1. Y6CdIn5 (space group Immm, orthorhombic): r²SCAN calculated energy gap 0.0 eV
2. Lu2Mo4O15 (space group P21/c): HSE calculated energy gap 4.9 eV
3. CrUO4 (space group Pbcn, orthorhombic): r2SCAN+U calculated energy gap 1.9 eV
4. YbS2 (space group Fddd, orthorhombic): r2SCAN+D4 calculated energy gap 0.0 eV
5. Cu2InS3 (space group Cc, monoclinic): HSE calculated energy gap 0.0 eV
6. BaZnGeSe4 (space group Ama2): DD-RSH-CAM with spin-orbit coupling calculated energy gap 3.0 eV [measured: band gap = 2.46 eV (powder)]
7. Ba2HfO4 (space group I4/mmm, tetragonal): an optimally tuned hybrid with spin-orbit coupling calculated energy gap 5.5 eV
8. Hf(SO4)2 (space group Pnma, orthorhombic): DD-RSH-CAM with spin-orbit coupling calculated energy gap 8.5 eV
9. CdClF (space group P4/nmm): HSE calculated energy gap 3.8 eV
10. Ti5As3 (space group Pnma, orthorhombic): r²SCAN calculated energy gap 0.0 eV
11. K3NbO(AsO4)2 (space group Pnma, orthorhombic): r2SCANh calculated energy gap 4.8 eV
12. Ti2SnO6 (space group Pnnm, orthorhombic): r2SCANh calculated energy gap 3.2 eV
13. ordered Mg0.5Cd0.5Te (space group P-4m2, tetragonal): DD-r2SCANH with spin-orbit coupling calculated energy gap 2.5 eV
14. orthorhombic perovskite PrInO3: DD-RSH-CAM (remark: 4f levels left out) calculated energy gap 5.2 eV
15. PbSb2O6-type SrSb2O6 (space group P-31m): HSE calculated energy gap 4.9 eV [measured: band gap = 5.0 eV (powder, optical)]
16. hexagonal VSi2: r2SCAN+rVV10 calculated energy gap 0.0 eV [measured: band gap = 0 eV (a metal, no gap)]
17. ZnAuGaS3 (space group P1, triclinic): G0W0 with spin-orbit coupling calculated energy gap 2.6 eV
18. L12 ScIr3 (space group Pm-3m): r²SCAN calculated energy gap 0.0 eV
19. LiCuF2 (space group R-3m): HSE calculated energy gap 3.6 eV
20. KV3O7 (space group C2/m, monoclinic): HSE calculated energy gap 1.9 eV
21. Li4CuNi3(PO4)4 (space group Pm, monoclinic): r2SCAN+U calculated energy gap 0.9 eV
22. LiSc2O3 (space group Cmmm): r²SCAN calculated energy gap 0.0 eV
23. cubic CaSiO3 perovskite (space group Pm-3m, cubic): r2SCAN0 calculated energy gap 7.5 eV
24. monoclinic Ca2Nb2O7: r2SCANh calculated energy gap 4.5 eV [measured: Ca2Nb2O7 (phase not stated): band gap = 4.3 eV (powder)]
25. NaAl5Ti2O12 (space group Pbam, orthorhombic): r2SCANh calculated energy gap 4.2 eV
26. scheelite-type AgTcO4 (space group I41/a): HSE calculated energy gap 2.5 eV
27. La4Ti3O12 (space group R-3, rhombohedral): HSE calculated energy gap 4.6 eV [measured: band gap = 3.95 eV (powder, diffuse reflectance onset)]
28. Y3Ga11 (space group Immm, orthorhombic): r²SCAN calculated energy gap 0.0 eV
29. V3N2 (space group R-3c): r²SCAN calculated energy gap 0.0 eV
30. Zn5Al2S8 (space group I-4m2): r2SCAN+rVV10 calculated energy gap 3.0 eV
31. Y2Te3 (space group Fddd, orthorhombic): HSE calculated energy gap 1.3 eV
32. MgIn2GeN4 (space group Pmn21): HSE calculated energy gap 2.2 eV